Cd3MgSe2S2 in R3m, 4 + 4 superlattice by DFT-r2SCAN => formation energy per atom -0.96 eV atom⁻¹
monoclinic La2SeSF2 in P21/m, 2 + 2 superlattice by DFT-PBEsol => mean atomic volume 19.2 Å^3/atom
orthorhombic intermetallic IrIn2Sn2 in Aea2, 1 + 1 superlattice by DFT-HSE06 => theoretical VBM–CBM gap 0.00 eV
monoclinic CsCu2Cl2I in P21/m by DFT-r2SCAN => average electron effective mass 0.41 m₀
tetragonal Ru2Ni4Al2C (ruthenium nickel aluminum carbide) in P4/mmm by PET-OMat-S (machine-learned potential) => formation energy per atom -0.28 eV atom⁻¹
monoclinic intermetallic Fe3Co3Ni2 in P2/c, 2 + 2 superlattice by DFT (LDA) => net magnetic moment μ 1.59 Bohr magnetons per atom
NbNi in Pmma by vdW-DF-cx => theoretical VBM–CBM gap 0.00 eV
orthorhombic CrMnO4 (chromium manganese oxide) in Cmcm by DFT-PBEsol (remark: not the ground state) => mean atomic volume 11.8 Å^3/atom [measured: volume = 12.84 Å³/atom (298 K, diffraction)]
tetragonal KNaNb2O6 (potassium sodium niobate) in P4mm, 2 + 2 superlattice by DFT-PBEsol => median optical transition energy 5.346 eV
hexagonal CuCNSe in P63mc by DFT-HSE06 => formation energy per atom 0.19 eV atom⁻¹
tetragonal intermetallic HfTiFe8Zn2 in P-4m2, 1 + 1 superlattice by DFT-r2SCAN (remark: doubtful: differences from other cells or methods may come from unequal k-meshes, smearings or other settings) => maximum atom-resolved spin moment 2.017 Bohr magnetons
tetragonal U2CuNiP4 (uranium copper nickel phosphide) in P-4m2, 1 + 1 superlattice by DFT-HSE06 => density of states within about 0.4 eV of the Fermi energy 0.211 states/eV per atom, spin polarization around the Fermi energy 34.02 %, maximum atom-resolved spin moment 1.792 Bohr magnetons
VSnO4 in P-421m, 2 + 2 superlattice by DFT-HSE06 => maximum atom-resolved spin moment 0.885 Bohr magnetons
orthorhombic intermetallic TaMnFe in Imma by DFT-r2SCAN (remark: doubtful: a missing or small moment may come from starting with too little spin, or none) => formation energy per atom 0.13 eV atom⁻¹
trigonal BaAlSnH (barium aluminum tin hydride) in P3m1 by DFT-r2SCAN => mean atomic volume 24.5 Å^3/atom
monoclinic K4Sn4As2SbP in Cm by LAK (remark: doubtful: it includes the strain energy of another functional's geometry) => formation energy per atom -0.42 eV atom⁻¹